Computed values

| Crystal | Symmetry | System | Theory | Remark | Volume [Å³/atom] | measured |
|---|---|---|---|---|---|---|
| ScNiSn | No. 62 | - | PBE | - | 18.2 | volume = 18.03 Å³/atom (diffraction) |
| ordered GaP0.5As0.25Sb0.25 | No. 38 | [100] axis strained uniaxially by +1.5% | GFN1-xTB (tight binding) | - | 24.5 | - |
| Mn6AuAlC2 | No. 123 | - | r2SCAN | doubtful | 12.8 | - |
| MgCdPb2O4 | Pm | - | PBE | - | 19.7 | - |
| ordered Ga0.5Al0.5N | No. 6 | +0.75% (100) biaxial strain | PBEsol | - | 9.0 | - |
| MgSn5O6 | No. 99 | - | PBE+D3(BJ) | - | 17.3 | - |
| Bi2Te | No. 129 | - | LDA | - | 30.4 | - |
| SnGeO4 | Cmmm | - | PET-MAD-S 1.6 (machine-learned potential) | - | 10.7 | - |
| Li2CuBi | No. 225 | at 12 gigapascals | PBEsol | - | 13.8 | - |
| BaGe | No. 63 | - | PET-MAD-S 1.6 (machine-learned potential) | - | 33.1 | volume = 32.45 Å³/atom (diffraction) |
| MgSnN2 | No. 160 | +1% (11-20) biaxial strain | PBEsol | - | 14.3 | - |
| Mg2TiSiO6 | No. 146 | [0001] axis strained uniaxially by +2% | LDA | - | 9.4 | - |
| ZnSnAl4O8 | No. 12 | +0.75% (001) biaxial strain | PBEsol | - | 10.7 | - |
| PbZrO3 | No. 38 | +0.8% (010) biaxial strain | LDA | - | 14.2 | unstrained PbZrO3 (Amm2): volume = 14.36 Å³/atom (diffraction) |
| Co4Ti3Al | No. 229 | - | MACE-MPA-0 (machine-learned potential) | - | 12.7 | - |
| rhombohedral Sb | - | - | PET-OMAD-S (machine-learned potential) | - | 29.8 | volume = 29.96 Å³/atom (4 K, diffraction) |
| RbAu3Se2 | P-3m1 | - | vdW-DF-cx | doubtful: it relaxed to a cell whose proportions differ from the given one's by over 8% | 27.1 | volume = 28.17 Å³/atom (diffraction) |
| MoSnS4 | No. 65 | - | PBEsol | - | 20.8 | - |
| Tl2SnTe3 | No. 12 | +2.4% (001) biaxial strain | rev-vdW-DF2 | - | 36.6 | - |
| LaGa2 | No. 191 | - | PBE | - | 24.2 | volume = 23.71 Å³/atom (diffraction) |
| B2AlP2As | No. 156 | [0001] axis strained uniaxially by -1.2% | PBE | - | 15.3 | - |
| CuO | Cmcm | at 1 GPa | PBE | - | 11.2 | CuO (C2/c) at ambient pressure: volume = 10.13 Å³/atom (diffraction) |
| IrPtNi2Si4 | No. 6 | +2% (100) biaxial strain | MACE-MPA-0 (machine-learned potential) | - | 13.9 | - |
| TiAl | No. 129 | - | PET-OMat-S (machine-learned potential) | - | 16.6 | - |